First-principles data

Task: estimate the PBEsol result for Ge substituting for Ta in KLi3Ta4O12 (Im-3) (1 in 8).
Answer: calculated widest gap near the Fermi level 2.897 eV and calculated gap between filled and empty levels 0.000 eV

Q: What does HISS give for Pb2Bi2S3Po2 (P-3m1)?
A: The calculated widest gap near the Fermi level is 0.763 eV and the calculated gap between filled and empty levels is 0.763 eV.

Q: What does GW (G0W0@r2SCAN) give for AlGa5N5P (No. 8)?
A: The calculated widest gap near the Fermi level is 1.303 eV and the calculated gap between filled and empty levels is 1.303 eV.

Task: estimate the HSE06 result for a Sn-for-Mo substitution (Sn(Mo)) in Mo3Mg2O8 (No. 186) (1 out of 6) (remark: doubtful: a label or description may not fit the structure that was computed).
Answer: calculated widest gap near the Fermi level 1.122 eV and calculated gap between filled and empty levels 1.122 eV

Task: estimate the HSE06 result for Cl substituting for O (site 3 of 3) in Lu2Ge2O7 (C2/m) (1 in 21).
Answer: calculated widest gap near the Fermi level 2.551 eV, calculated gap between filled and empty levels 1.802 eV, net spin moment of the cell 1 μB and largest spin moment on one atom 0.149 μB

Task: estimate the r2SCAN+rVV10 result for a Sb-for-S substitution (Sb(S)) (site 1 of 2) in a sheet of SnTiZrS6 (1 out of 24).
Answer: calculated widest gap near the Fermi level 0.525 eV and calculated gap between filled and empty levels 0.000 eV

Task: estimate the HSE06+D3(BJ) result for a Sb-for-Se substitution (Sb(Se)) (site 1 of 3) in ordered WS0.5Se1.5 (No. 25) (1 out of 12).
Answer: calculated widest gap near the Fermi level 0.924 eV and calculated gap between filled and empty levels 0.000 eV

Q: What does r2SCAN0+SOC give for Sb substituting for As (next to 4 Ga) in Ga4AlP3As2 (Cm) (1 in 6)?
A: The calculated widest gap near the Fermi level is 2.720 eV and the calculated gap between filled and empty levels is 2.720 eV.

Task: estimate the TASK result for a neutral vacancy on the Hf sublattice (V(Hf)) (next to 3 S and 3 Se) in TiHf2SSe5 (No. 156) (supercell of 36 atoms) (remark: doubtful: the cells may differ in a second way, such as a distortion that only some of them made, so their differences needn't come from the stated change).
Answer: calculated widest gap near the Fermi level 0.588 eV and calculated gap between filled and empty levels 0.588 eV

Q: What does r2SCAN give for Ge substituting for P in CsAgPSe3 (P21/c) (1 in 4)?
A: The calculated widest gap near the Fermi level is 1.951 eV and the calculated gap between filled and empty levels is 0.000 eV.
Experiment gives undoped CsAgPSe3 (P21/c) a band gap of 2.55 eV (powder, 295 K, diffuse reflectance).

Task: estimate the LAK result for chalcopyrite ZnSiP2 (No. 122).
Answer: calculated widest gap near the Fermi level 2.009 eV and calculated gap between filled and empty levels 2.009 eV
In the lab, it shows a band gap of 2.07 eV (chalcopyrite, 298 K, pseudodirect, possibly indirect).

Task: estimate the PBEsol result for an I-for-Br substitution (I(Br)) in PdKRbBr4 (No. 47) (1 out of 16) (remark: doubtful).
Answer: calculated widest gap near the Fermi level 1.452 eV

Q: What does PBEsol give for a neutral vacancy on the Al sublattice (V(Al)) (site 2 of 2) in ordered Ga0.25Al0.75Sb (No. 121) (supercell of 32 atoms)?
A: The calculated widest gap near the Fermi level is 0.563 eV and the calculated gap between filled and empty levels is 0.000 eV.

Q: What does PBEsol0 give for Ca3SiO (No. 74)?
A: The calculated widest gap near the Fermi level is 1.039 eV and the calculated gap between filled and empty levels is 1.039 eV.
Measurements on Ca3SiO (Imma) find a band gap of 0.87 eV (powder, diffuse reflectance).

Task: estimate the CAM-B3LYP result for a Cs-for-Na substitution (Cs(Na)) in VNa2KO4 (No. 121) (1 out of 8).
Answer: calculated widest gap near the Fermi level 8.717 eV and calculated gap between filled and empty levels 8.717 eV

Q: What does DSH give for Zr3HfS6Se2 (No. 10)?
A: The calculated widest gap near the Fermi level is 1.423 eV and the calculated gap between filled and empty levels is 1.423 eV.

Q: What does HSE06 give for a Mn-for-Ge substitution (Mn(Ge)) in scheelite-type HfGeO4 (1 out of 4)?
A: The calculated widest gap near the Fermi level is 3.151 eV, the calculated gap between filled and empty levels is 3.151 eV, the net spin moment of the cell is 3 μB and the largest spin moment on one atom is 2.647 μB.

Task: estimate the HSE06 result for a Ga-for-P substitution (Ga(P)) (site 2 of 2) in orthorhombic CdP2 (1 out of 16).
Answer: calculated widest gap near the Fermi level 0.910 eV and calculated gap between filled and empty levels 0.910 eV
As measured, undoped CdP2 (phase not stated) has a band gap of 2.02 eV.

Task: estimate the HSE06 result for an As-for-Si substitution (As(Si)) (site 13 of 13) in Ge2Si13C (No. 8) (1 out of 39).
Answer: calculated widest gap near the Fermi level 0.404 eV and calculated gap between filled and empty levels 0.000 eV

Task: estimate the HSE06 result for BaNa4As2 (No. 166).
Answer: calculated widest gap near the Fermi level 1.204 eV and calculated gap between filled and empty levels 1.204 eV

Task: estimate the optPBE-vdW result for an I-for-S substitution (I(S)) in HfCuNS (No. 166) (1 out of 8).
Answer: calculated widest gap near the Fermi level 0.775 eV and calculated gap between filled and empty levels 0.000 eV

Q: What does AM05 give for a Pb-for-Al substitution (Pb(Al)) in elpasolite AlNaRb2F6 (No. 225) (1 out of 4)?
A: The calculated widest gap near the Fermi level is 4.292 eV and the calculated gap between filled and empty levels is 0.196 eV.

Task: estimate the r2SCAN+rVV10 result for Ti2HfMgO7 (No. 5).
Answer: calculated widest gap near the Fermi level 4.338 eV and calculated gap between filled and empty levels 4.338 eV

Task: estimate the HSE06 result for a neutral vacancy on the Ag sublattice (V(Ag)) in Ag2SrTe2 (No. 139) (supercell of 25 atoms).
Answer: calculated widest gap near the Fermi level 1.385 eV and calculated gap between filled and empty levels 0.000 eV